Calculated properties

formula	space group	system	theory	result	measured
InI	Cmcm	-	r2SCAN+rVV10	formation enthalpy -0.52 eV per atom	formation enthalpy -0.6027 eV/atom (298 K)
CaAlAcO4	I4mm	-	GGA-PBEsol	isochoric thermal pressure coefficient γ_V at room temperature calculated with PBEsol 4.79 MPa/K	-
Zn2(HCO2)3(OH)	P1	-	r2SCAN meta-GGA	calculated band gap 4.75 eV	-
Zn3Te2I2	Pmn2_1	-	r2SCAN+D4	magnetic moment 0.00 μB per atom	-
Li3VO4	P6_3mc	-	r2SCAN meta-GGA	cell volume per atom 10.4 Å^3/atom	Li3VO4 (Pmn21): volume 10.65 Å³/atom (diffraction)
Sr2YSbO6	P21/c	-	HSE06 hybrid DFT	calculated minimum direct energy gap 5.85 eV	-
Cs3Ca2Cl7	I4/mmm	-	HSE06 hybrid DFT	calculated band gap 6.62 eV	-
YScS3	Pnma	temperature: 300	Boltzmann equation in PET-MAD, on a structure that the potential relaxed and DFT didn't	average lattice thermal conductivity at room temperature from the Boltzmann transport equation with a machine-learned potential 2.20 W/mK; MLIP-BTE lattice thermal conductivity κ_L in the best-conducting direction at room temperature 2.25 W/mK; Boltzmann-transport lattice thermal conductivity κ_l along the poorest-conducting direction at room temperature from a machine-learned force field 2.12 W/mK; ratio of maximum to minimum directional lattice thermal conductivity at room temperature from the Boltzmann transport equation with a machine learning interatomic potential 1.06; orientation-averaged phonon thermal conductivity at room temperature excluding phonon-isotope scattering (BTE with MLIP force constants) 2.21 W/mK; mean relative phonon linewidth at room temperature (BTE, machine-learning potential) 2.6 %	-